Simulation summary

Within r2SCAN+rVV10, CoNi2P (I-4) (remark: the magnetic order is undecided) is found to have a largest local moment of 0.89 μ_B, a μ_0M of 0.00 T, an absolute spin polarisation at the Fermi level of 0.00 % and an energy gain of the FM state over the most stable alternative spin configuration of -3 meV per magnetic atom.
KBa4B3N6 (Im-3m) was studied in r2SCAN meta-GGA, where its ρ_calc equals 4.49 g/cm³, its energy above the lowest-energy combination of other phases equals -20 meV/atom and its cohesive energy (E_coh) equals 5.17 eV atom⁻¹.
SrPdSi (P213) was studied in r2SCAN meta-GGA, where its atomic volume equals 23.2 A^3/atom.
Th2HfO6 (P-3m1) was studied in HSE06 hybrid DFT, where its calculated smallest direct gap equals 5.36 eV.
A (100)-oriented surface of NaFePd6 (Fm-3m) was studied in r2SCAN meta-GGA, where its surface formation energy equals 1.44 J/m2.
CuRu2O6 (Immm) was studied in r2SCAN+U, where its ρ_calc equals 6.11 g/cm³ and its energy above the lowest-energy combination of other phases equals 22 meV/atom.
Ni2P2O7 (Cc) was studied in r2SCAN+U, where its calculated VBM–CBM gap equals 3.78 eV.
Within G0W0 from r2SCAN, KTlBr4 (I41/a) is found to have a calculated minimum direct gap minus fundamental gap from G0W0, excluding exciton binding of 0.00 eV.
Within r2SCAN meta-GGA, Co2CuAl3 (P4/mmm) is found to have a K_0 of 161 GPa.
Fe2Ni2PdAs4 (P21/m) was studied in r2SCAN+rVV10, where its atomic volume equals 14.5 A^3/atom.
Within r2SCAN+rVV10, Hg2Zn3O5 (Cmc21) is found to have a magnetic moment per atom of 0.00 μ_B/atom.
Within r2SCAN meta-GGA, Mn3MoN4 (Amm2) is found to have a ρ_calc of 6.81 g/cm³, an energy above the lowest-energy combination of other phases of 50 meV/atom, a cohesive energy (E_coh) of 4.88 eV atom⁻¹ and a density of states at the Fermi energy of 0.30 per eV per atom.
Within r2SCAN+rVV10, BaMgTiTe4 (I-4) is found to have a ΔE_f of -1.11 eV atom⁻¹.
Within r2SCAN+rVV10, Mg3TiSe5 (P21/m) is found to have a ρ_calc of 4.45 g/cm³, an energy above the lowest-energy combination of other phases of 58 meV/atom and a cohesive energy (E_coh) of 4.01 eV atom⁻¹.
Within r2SCAN meta-GGA, ZrO2 (Pbcn) is found to have an atomic volume of 12.4 A^3/atom. When ZrO2 (P21/c) is measured, the volume is 11.70 Å³/atom (diffraction).
Within r2SCAN+rVV10, Li16Ba3Te11 (R-3m) is found to have an atomic volume of 27.1 A^3/atom.